First-principles data

## Ni3Si (Pm-3m), at 6 GPa
DFT (r2SCAN) results
remark: doubtful
density of states N(E) averaged over approximately E$_F$ ± 0.2 eV: 0.455 states/eV per atom

## CrB-type ScSi (Cmcm)
DFT-LDA results
density of states N(E) averaged over approximately E$_F$ ± 0.2 eV: 0.515 states/eV per atom

## Pt, under biaxial strain of +2.4% in the (001) plane, other dimensions fixed
DFT-LDA results
density of states N(E) averaged over approximately E$_F$ ± 0.2 eV: 1.857 states/eV per atom
Fermi velocity averaged over the Fermi surface: 4.160 10⁵ m/s
polarization-averaged intraband plasma energy: 8.578 eV
free-carrier plasma energy in the ab plane: 8.573 eV
ħω_p,c: 8.589 eV
direction-averaged ρλ: 3.537 10⁻¹⁶ Ω m²
experimental value: unstrained Pt (Fm-3m): plasma energy 5.1 eV, plasma energy 5.15 eV (Drude fit by eye to infrared optical constants); unstrained Pt (fcc, Fm-3m): plasma energy 5.15 eV (optical)

## Cu, at 1.5 gigapascals
DFT (PBE) results
density of states N(E) averaged over approximately E$_F$ ± 0.2 eV: 0.296 states/eV per atom
Fermi velocity averaged over the Fermi surface: 10.93 10⁵ m/s
polarization-averaged intraband plasma energy: 9.124 eV
direction-averaged ρλ: 6.491 10⁻¹⁶ Ω m²
experimental value: Cu (Fm-3m) at ambient pressure: plasma energy 9.3 eV (bulk)

## ordered GaSb$_{0.5}$P$_{1.5}$ (I$\bar{4}$m2, tetragonal)
RPBE results
density of states N(E) averaged over approximately E$_F$ ± 0.2 eV: 0.401 states/eV per atom

## Li (Fm-3m)
SCAN results
density of states N(E) averaged over approximately E$_F$ ± 0.2 eV: 0.465 states/eV per atom
Fermi velocity averaged over the Fermi surface: 8.497 10⁵ m/s

## Ir, at 2.5 gigapascals
DFT (PBEsol) results
density of states N(E) averaged over approximately E$_F$ ± 0.2 eV: 0.884 states/eV per atom
Fermi velocity averaged over the Fermi surface: 8.095 10⁵ m/s
polarization-averaged intraband plasma energy: 10.81 eV
direction-averaged ρλ: 3.659 10⁻¹⁶ Ω m²
experimental value: Ir (Fm-3m): product of resistivity and mean free path 3.8 10⁻¹⁶ Ω m² (film, 295 K, by Fuchs' model, Fuchs-Sondheimer fit of resistivity against thickness)

## rock salt YAs
BLYP results
density of states N(E) averaged over approximately E$_F$ ± 0.2 eV: 0.094 states/eV per atom

## AuGa$_2$ (Fm$\bar{3}$m, cubic)
DFT (PBEsol) results
density of states N(E) averaged over approximately E$_F$ ± 0.2 eV: 0.308 states/eV per atom
Fermi velocity averaged over the Fermi surface: 11.17 10⁵ m/s
polarization-averaged intraband plasma energy: 7.641 eV
direction-averaged ρλ: 10.23 10⁻¹⁶ Ω m²

## TiMoN$_2$ (P6$_3$/mmc, hexagonal)
DFT (r2SCAN) results
density of states N(E) averaged over approximately E$_F$ ± 0.2 eV: 0.595 states/eV per atom

## rutile RuO$_2$, under biaxial strain of +2% in the (001) plane
DFT-LDA results
density of states N(E) averaged over approximately E$_F$ ± 0.2 eV: 0.660 states/eV per atom
energy difference ΔE with respect to the unstrained lattice: 10.07 meV per atom
mean in-plane stress σ$_∥$ (positive = tensile): 8.098 GPa

## Heusler LuPd$_2$In
DFT (PBEsol) results
density of states N(E) averaged over approximately E$_F$ ± 0.2 eV: 0.456 states/eV per atom
Fermi velocity averaged over the Fermi surface: 7.293 10⁵ m/s
G$_{VRH}$: 40.27 GPa
VRH Young's modulus: 109.3 GPa
second-order elastic constant C$_{11}$: 157.8 GPa
second-order elastic constant C$_{12}$: 112.3 GPa

## ZrTaNb2N4 (P4mm)
DFT (PBE) results
density of states N(E) averaged over approximately E$_F$ ± 0.2 eV: 0.424 states/eV per atom

## TiSb2 (I4/mcm), +1.5% biaxial strain in the (001) plane, other dimensions held
vdW-DF2 results
remark: doubtful
density of states N(E) averaged over approximately E$_F$ ± 0.2 eV: 0.399 states/eV per atom

## CdSeO$_3$ (R$\bar{3}$c, rhombohedral)
DFT (PBEsol) results
density of states N(E) averaged over approximately E$_F$ ± 0.2 eV: 0.647 states/eV per atom

## A15 V$_3$Ir
LAK results
density of states N(E) averaged over approximately E$_F$ ± 0.2 eV: 0.439 states/eV per atom

## D022 TiAl3 (I4/mmm), -0.8% uniaxial strain along [001]
DFT-LDA results
density of states N(E) averaged over approximately E$_F$ ± 0.2 eV: 0.423 states/eV per atom
Fermi velocity averaged over the Fermi surface: 4.660 10⁵ m/s
energy difference ΔE with respect to the unstrained lattice: 0.802 meV per atom
uniaxial tensile stress (negative in compression): -1.883 GPa

## Mo$_3$Ag (Pm$\bar{3}$n, cubic)
DFT-LDA results
density of states N(E) averaged over approximately E$_F$ ± 0.2 eV: 0.759 states/eV per atom

## TiAl (P-3m1)
SCAN results
density of states N(E) averaged over approximately E$_F$ ± 0.2 eV: 0.707 states/eV per atom
Fermi velocity averaged over the Fermi surface: 3.961 10⁵ m/s

## Hf2Si (I4/mcm)
DFT (PBEsol) results
density of states N(E) averaged over approximately E$_F$ ± 0.2 eV: 0.410 states/eV per atom
G$_{VRH}$: 105.7 GPa
VRH Young's modulus: 257.0 GPa
second-order elastic constant C$_{11}$: 269.5 GPa
second-order elastic constant C$_{12}$: 95.57 GPa
second-order elastic constant C$_{13}$: 85.16 GPa

## H-phase Ti$_2$AlN, under biaxial strain of -3% in the (0001) plane, other dimensions fixed
AM05 results
density of states N(E) averaged over approximately E$_F$ ± 0.2 eV: 0.437 states/eV per atom
energy difference ΔE with respect to the unstrained lattice: 32.25 meV per atom
mean in-plane stress σ$_∥$ (positive = tensile): -14.14 GPa

## diamond-cubic Ge (Fd-3m)
DFT-LDA results
remark: doubtful
density of states N(E) averaged over approximately E$_F$ ± 0.2 eV: 0.015 states/eV per atom

## B2 LuCd
optB88-vdW results
density of states N(E) averaged over approximately E$_F$ ± 0.2 eV: 0.835 states/eV per atom
Fermi velocity averaged over the Fermi surface: 4.378 10⁵ m/s

## Tc (Fm$\bar{3}$m, cubic)
DFT (PBEsol) results
density of states N(E) averaged over approximately E$_F$ ± 0.2 eV: 1.084 states/eV per atom
Fermi velocity averaged over the Fermi surface: 6.930 10⁵ m/s
G$_{VRH}$: 151.5 GPa
VRH Young's modulus: 393.5 GPa
second-order elastic constant C$_{11}$: 471.8 GPa
second-order elastic constant C$_{12}$: 251.9 GPa
experimental value: Tc (hcp, P63/mmc): shear modulus 123 GPa (polycrystal, 298 K), Young's modulus 328 GPa (polycrystal, 78 K)

## TiTaSi2 (P4/mmm)
LAK results
density of states N(E) averaged over approximately E$_F$ ± 0.2 eV: 0.539 states/eV per atom

## YB2 (I4/mmm), on the lattice of YC2
DFT (r2SCAN) results
density of states N(E) averaged over approximately E$_F$ ± 0.2 eV: 0.432 states/eV per atom
Fermi velocity averaged over the Fermi surface: 6.385 10⁵ m/s
polarization-averaged intraband plasma energy: 6.085 eV
free-carrier plasma energy in the ab plane: 4.558 eV
ħω_p,c: 8.340 eV
direction-averaged ρλ: 9.258 10⁻¹⁶ Ω m²

## rock-salt LaSb (Fm-3m)
PBE+D3 results
remark: doubtful
density of states N(E) averaged over approximately E$_F$ ± 0.2 eV: 0.150 states/eV per atom

## WNb2CN2 (P-6m2)
DFT (PBEsol) results
density of states N(E) averaged over approximately E$_F$ ± 0.2 eV: 0.269 states/eV per atom
G$_{VRH}$: 206.7 GPa
VRH Young's modulus: 515.4 GPa
second-order elastic constant C$_{11}$: 589.8 GPa
second-order elastic constant C$_{12}$: 245.4 GPa
second-order elastic constant C$_{13}$: 161.4 GPa

## D022 NbAl$_3$ (I4/mmm, tetragonal), -1% axial strain in the [110] direction
DFT (PBE) results
density of states N(E) averaged over approximately E$_F$ ± 0.2 eV: 0.134 states/eV per atom
energy difference ΔE with respect to the unstrained lattice: 1.527 meV per atom
uniaxial tensile stress (negative in compression): -3.070 GPa

## Ge$_2$O (P$\bar{3}$m1, trigonal)
DFT (PBEsol) results
density of states N(E) averaged over approximately E$_F$ ± 0.2 eV: 0.360 states/eV per atom
Fermi velocity averaged over the Fermi surface: 9.741 10⁵ m/s
polarization-averaged intraband plasma energy: 8.556 eV
free-carrier plasma energy in the ab plane: 9.212 eV
ħω_p,c: 7.066 eV
direction-averaged ρλ: 7.435 10⁻¹⁶ Ω m²

## W$_3$Cu (Pm$\bar{3}$m, cubic)
DFT (PBEsol) results
density of states N(E) averaged over approximately E$_F$ ± 0.2 eV: 0.533 states/eV per atom
Fermi velocity averaged over the Fermi surface: 6.306 10⁵ m/s
polarization-averaged intraband plasma energy: 6.572 eV
direction-averaged ρλ: 8.116 10⁻¹⁶ Ω m²

## CsCl-type RhY
DFT (r2SCAN) results
remark: doubtful
density of states N(E) averaged over approximately E$_F$ ± 0.2 eV: 0.356 states/eV per atom
Fermi velocity averaged over the Fermi surface: 4.173 10⁵ m/s